Calculated properties

We ran HSE on Hf3SiGe2O12 (P2) and found that its calculated band gap is 5.99 eV.

We ran vdW-DF on Sn2SrCaSe6 (Imm2) and found that its calculated band gap is 0.00 eV.

We ran vdW-DF-C09 on CrBr2 (P42/mnm) and found that its calculated band gap is 0.00 eV.

Measurements on unstrained HfSiO4 (amorphous) find a band gap of 6.0 eV. We ran LDA on HfSiO4 (Cmmm) (+2.4% (100) biaxial strain) and found that its calculated band gap is 1.80 eV.

Experimentally, unstrained MgO (Fm-3m) has a band gap of 7.8 eV. When wurtzite MgO (under uniaxial strain of +1.6% in the [11-20] direction, other dimensions fixed) is calculated with HSE06@PBE, the calculated band gap is 4.95 eV.

In experiments on ZnMgO2 (alloy, P63mc), the band gap is 4.5 eV (film). When ZnMgO2 (R3m) (+0.5% (0001) biaxial strain) is calculated with GW (G0W0@PBEsol), the calculated band gap is 3.22 eV.

When AlGa3N4 (alloy, P63mc) is measured, the band gap is 3.95 eV (film, 106 nm, 300 K, spectroscopic ellipsometry). We ran GW (G0W0@PBE) on AlGa3N4 (P3m1) and found that its calculated band gap is 3.61 eV.

When SnZrSrPbO6 (F-43m) (at the lattice parameters of BaSrZrSnO6) is calculated with HSE06@PBE, the calculated band gap is 4.69 eV.

We ran HSE on AlGaIn4N6 (P3m1) and found that its calculated band gap is 1.31 eV.

When BiHgCaF (P4/nmm) is calculated with r²SCAN, the calculated band gap is 0.00 eV.

When PbSrHfSnO6 (P4/mmm) is calculated with optB88-vdW, the calculated band gap is 2.14 eV.

When Al2Mg3S6 (R3) is calculated with r²SCAN, the calculated band gap is 3.65 eV.

As measured, Zn3MgO4 (alloy, P63mc) has a band gap of 3.83 eV (film, optical absorption). When Zn3MgO4 (I-42m) (-1.5% (100) biaxial strain) is calculated with PBE+D3(BJ), the calculated band gap is 1.24 eV.

We ran GGA-PBEsol on CuRhCo6Ta4 (Cm) (-1.6% (100) biaxial strain) and found that its calculated band gap is 0.00 eV.

In the lab, unstrained SnSe (orthorhombic GeS type, Pnma) shows a band gap of 0.9 eV. When alpha-SnSe (Pnma) (+1.5% uniaxial strain along [010]) is calculated with GW (G0W0@PBE), the calculated band gap is 0.86 eV.

When Zr4CN3 (Cmmm) (+1.5% biaxial strain in the (001) plane, other dimensions held) is calculated with RPBE, the calculated band gap is 0.00 eV.